DFT results

Co$_2$HfB$_2$ [I4/mmm] by PBEsol -> volume 9.9 Å³ per atom
SnTiSr$_4$O$_8$ [C2/m] by LDA+U -> volume 13.6 Å³ per atom
SnAlAu$_2$Sr [Imm2] by PET-OMat-S (machine-learned potential) -> volume 23.8 Å³ per atom
K3LuBrCl5 [P1] by HISS -> volume 33.1 Å³ per atom
Ag3AsSe4 [P-43m] by r2SCAN -> volume 26.2 Å³ per atom
IrNiLa$_2$ [Cm] by optB88-vdW -> volume 26.8 Å³ per atom
GaS (gallium(II) sulfide) [Pnnm], +1% uniaxial strain along [100] by SevenNet-l3i5 (machine-learned potential) -> volume 23.8 Å³ per atom; vs lab value: unstrained GaS (P63/mmc): volume 21.57 Å³/atom (diffraction)
Cu$_2$BaGeS$_3$Se [P1], -2% biaxial strain in the (100) plane by PET-OMat-S (machine-learned potential) (remark: doubtful: the cells may differ in a second way, such as a distortion that only some of them made, so their differences needn't come from the stated change) -> volume 23.4 Å³ per atom
Mo$_5$V [Cmmm] by HSE03 -> volume 15.0 Å³ per atom
ordered Mg$_{0.2}$Zn$_{0.8}$S$_{0.6}$Se$_{0.4}$ [R3m] by PET-OMat-S (machine-learned potential) -> volume 22.1 Å³ per atom
SrTiF$_6$ (strontium hexafluorotitanate) [R-3m], -2.25% biaxial strain in the (0001) plane by PBEsol -> volume 12.5 Å³ per atom
Al$_3$NiCoRu [P4mm], -2% biaxial strain in the (001) plane by LDA -> volume 11.6 Å³ per atom
Rb$_4$HIBr$_2$ [P2/m] by r2SCAN -> volume 41.7 Å³ per atom
W$_{2}$TiMoSe$_{8}$ [Pmm2, No. 25] by r2SCAN+rVV10 -> volume 21.0 Å³ per atom
InScO$_3$ [Pna2$_1$] by MACE-MPA-0+D3(BJ) (machine-learned potential) -> volume 12.0 Å³ per atom
PtFrF$_6$ [R-3m] by r2SCAN (remark: doubtful: two programs disagree under PBEsol) -> volume 19.0 Å³ per atom